Calculated properties

| Crystal | Symmetry | Case | Method | Remark | Result | measured |
|---|---|---|---|---|---|---|
| AlBN$_2$ | Cm | - | PBEsol | - | density ρ 3.425 g/cm3; mean nearest-neighbor separation 1.655 Å; unit cell dimension a 4.947 Å; unit cell dimension b 8.535 Å; c-axis lattice parameter 4.533 Å; interaxial angle β in the conventional cell 90.06 degrees | - |
| LiHg$_3$ | P6$_3$/mmc | neutral B$_{\mathrm{i}}$ defect, +1.2% biaxial (0001) strain, 24-atom supercell, Hg-rich conditions | PBE | doubtful: it includes the strain energy of another functional's geometry | defect formation energy 3.06 eV | - |
| (11$\bar{2}$0) ordered PbSe$_{0.5}$Te$_{0.5}$ surface | R$\bar{3}$m | 9.0 Å thin film | HSEsol | - | calculated electronic band gap 1.51 eV | bulk PbSe0.5Te0.5 (alloy, Fm-3m): band gap 0.3 eV (300 K, optical gap) |
| Ge$_2$ScGaTe$_5$ | P3m1 | - | rVV10 | - | density ρ 5.606 g/cm3; mean nearest-neighbor separation 2.864 Å; unit cell dimension a 4.166 Å; c-axis lattice parameter 17.70 Å; average distance between Ga and its 3 nearest neighbours 2.743 Å; average distance between Sc and its 3 nearest neighbours 2.917 Å | - |
| ordered Sn$_{0.5}$Ge$_{0.5}$O$_2$ | P2/c | neutral V$_{\mathrm{Ge}}$ defect, 24 atoms per supercell | LDA | - | M$_{tot}$ per cell 4 μB; largest on-site spin moment 0.776 μB | - |
| (100) Lu$_2$Pd$_2$In surface | P4/mbm | 7.5 Å thin film | PBE | doubtful | average DOS within approximately ±0.2 eV of the Fermi level 0.662 states/eV per atom | - |
| WMo$_2$S$_4$TeSe | - | 2D slab | rSCAN | doubtful | electron affinity χ 3.66 eV | - |
| Mo$_3$Fe$_2$CoB$_3$ | Amm2 | - | PBE | - | total magnetic moment per atom 0.31 Bohr magnetons per atom | - |
| (100) epsilon-Cu$_3$Sb surface | Pmmn | 8.6 Å thin film | PW91 | - | calculated electronic band gap 0.00 eV | - |
| (010) Ta$_4$WC$_5$ surface | Immm | 4.4 Å thin film | PBEsol | - | average DOS within approximately ±0.2 eV of the Fermi level 0.416 states/eV per atom | - |
| TaV$_2$C$_3$ | Immm | - | PBE | - | density ρ 8.965 g/cm3; mean nearest-neighbor separation 2.108 Å; unit cell dimension a 3.031 Å; unit cell dimension b 4.299 Å; c-axis lattice parameter 9.066 Å; average distance between Ta and its 6 nearest neighbours 2.172 Å | - |
| (11$\bar{2}$0) ordered Cd$_{0.25}$Zn$_{0.75}$O surface | P3m1 | 6.7 Å thin film | PBE | - | surface energy σ 0.70 J/m² | - |